## ZnBe$_{4}$SSe$_{4}$ (I$\bar{4}$m2)
PET-MAD-S 1.6 (machine-learned potential) results
mean atomic volume: 17.6 A^3/atom

## Hf$_{2}$Ti$_{2}$O (P4/mmm)
PET-OMAD-S (machine-learned potential) results
mean atomic volume: 15.6 A^3/atom

## Ti$_{3}$Nb$_{2}$AlRu$_{6}$ (C2/m)
HSE06 hybrid DFT results
mean atomic volume: 14.5 A^3/atom

## Hf2S3Te (P3m1)
rVV10 results
mean atomic volume: 24.7 A^3/atom

## Cs$_{2}$CaMgAs$_{2}$ (P$\bar{4}$m2)
HSE06 hybrid DFT results
mean atomic volume: 34.2 A^3/atom

## PbBi$_{2}$S$_{4}$ (R$\bar{3}$m)
r2SCAN+rVV10+SOC results
mean atomic volume: 26.0 A^3/atom
measured: PbBi2S4 (Pnma): volume 25.03 Å³/atom (diffraction)

## TiAgAl (P6$_{3}$/mmc)
DFT (PBEsol) results
mean atomic volume: 16.2 A^3/atom

## LuNiSiN (P4/nmm)
r2SCAN meta-GGA results
mean atomic volume: 13.0 A^3/atom

## PbSi3CGe3 (R3m)
MACE-MPA-0 (machine-learned potential) results
mean atomic volume: 21.0 A^3/atom

## ordered Ta$_{0.5}$Nb$_{0.5}$Pt (C2/m), +2.4% biaxial strain in the (001) plane
HSE06 hybrid DFT results
mean atomic volume: 16.6 A^3/atom

## Cs$_{3}$ClI$_{2}$ (P$\bar{3}$m1)
TM results
mean atomic volume: 50.9 A^3/atom

## TiIrAgGa (F$\bar{4}$3m)
DFT (PBEsol) results
mean atomic volume: 15.0 A^3/atom

## ScGaAl (P4/nmm)
MACE-MPA-0 (machine-learned potential) results
mean atomic volume: 18.1 A^3/atom

## Pb$_{2}$Sn$_{2}$HgS$_{5}$ (Cm), +1.5% biaxial strain in the (010) plane
r2SCAN+rVV10 results
mean atomic volume: 25.7 A^3/atom

## MgHg3ZnTe5 (R3m), at 4.5 GPa
r2SCAN+D3(BJ)-ATM results
mean atomic volume: 30.5 A^3/atom

## Mo$_{3}$Au$_{2}$ (I4/mmm)
DFT (PBEsol) results
mean atomic volume: 16.0 A^3/atom